DFT results

When Ti3InO [Cmcm] (at 9 GPa) is calculated with r2SCAN, the calculated band gap is 0.0 eV.

When SrRuFeO6 [P-31c] is calculated with HSE06, the calculated band gap is 1.8 eV.

When C3IN [P2_1/m] (at a pressure of 3 GPa) is calculated with HSE06+D3, the calculated band gap is 3.6 eV.

We ran LDA (VWN) on Cu2SrSe2 [P-3m1] and found that its calculated band gap is 0.4 eV.

We ran GFN1-xTB (tight binding) on WSeS [Imm2] (remark: doubtful: it relaxed to a cell whose proportions differ from the given one's by over 8%) and found that its calculated band gap is 1.5 eV. Measurements on WSeS (P3m1) find an optical gap of 1.89 eV (film, 1 layer, 4 K, reflectance contrast and photoluminescence).

We ran HSE06 on PbCdF4 [C2/m] (lattice parameters set to PbCuF4 values) and found that its calculated band gap is 4.2 eV.

When CdP2 [R3m] is calculated with r²SCAN+rVV10, the calculated band gap is 0.0 eV. When CdP2 (P43212) is measured, the band gap is 2.02 eV (single crystal, 293 K).

We ran r2SCAN on delafossite CuInO2 [R-3m] (+4.5% shear strain between [1-100] and [11-20]) and found that its calculated band gap is 0.6 eV.

We ran mBEEF on RbAg2TlSe2 [P-3m1] (P-3m1 order with 25% unlike pairs) and found that its calculated band gap is 0.4 eV.

We ran r²SCAN+SOC on TaW2 [P6_3/mmc] and found that its calculated band gap is 0.0 eV.

When LaNa2BiS4 [P-1] (under uniaxial strain of -1% in the [001] direction) is calculated with HSE06, the calculated band gap is 3.1 eV.

We ran HSE06 on Ag2InAsSe4 [I-4] and found that its calculated band gap is 1.4 eV.

We ran r2SCAN on HgInGa4S8 [P-42m] and found that its calculated band gap is 0.0 eV.

We ran mBEEF on Nb2MoWO10 [P-4m2] and found that its calculated band gap is 0.0 eV.

We ran HSE06+D3 on Br3F [Cmc2_1] (at a pressure of 4 GPa) and found that its calculated band gap is 2.5 eV.

When W3PtS6Se2 [P3m1] is calculated with HSE06, the calculated band gap is 0.0 eV.

When TaCr5 [Cmmm] is calculated with HISS, the calculated band gap is 0.0 eV.

When InTe2 [P-3m1] (+1% biaxial strain in the (10-10) plane, other dimensions held) is calculated with HSEsol, the calculated band gap is 0.0 eV.

We ran HSE06 on GaSb2Se [C2/m] (started as C2/m) and found that its calculated band gap is 0.7 eV.

When Au2CuAgIn4Te8 [Amm2] ((001) biaxial strain, ε = +3%) is calculated with LDA, the calculated band gap is 0.0 eV.

We ran r2SCAN on CoPtRu6Si8 [Pm] and found that its calculated band gap is 0.0 eV.

We ran PBEsol+SOC on Mo6AlSi [P4/mmm] (on the lattice of Fe6AlSi) and found that its calculated band gap is 0.0 eV.

We ran HSE06 on YUO4 [P4/mmm] (+2.4% (001) biaxial strain, out-of-plane dimension fixed) (remark: doubtful) and found that its calculated band gap is 0.0 eV.

When LaPtO4 [P-1] (lattice parameters set to LaNiO4 values) is calculated with optB88-vdW, the calculated band gap is 0.0 eV.

When Cs3RbOI2 [Immm] is calculated with DSH, the calculated band gap is 3.8 eV.

We ran HSE06+D3(BJ) on C31H19N3 [Cc] and found that its calculated band gap is 3.1 eV.

We ran HSE06+D3(BJ) on C4F6 [R-3m] and found that its calculated band gap is 7.7 eV.

We ran LC-ωPBE on Cs4Se2TeS3 [Cc] (P1 order with 38% unlike pairs) (remark: doubtful: a label or description may not fit the structure that was computed) and found that its calculated band gap is 6.9 eV.

When In7AlSb8 [Pmm2] is calculated with HSE06, the calculated band gap is 0.0 eV.

We ran PBEsol on PdAl2 [Fm-3m] (at a pressure of 8 GPa) and found that its calculated band gap is 0.0 eV.

When Cs2Tl2NiPdSe4 [Pmm2] is calculated with r2SCAN, the calculated band gap is 0.4 eV.

When In4C3 [R-3m] (under uniaxial strain of +4.5% in the [11-20] direction) is calculated with r2SCAN, the calculated band gap is 0.0 eV.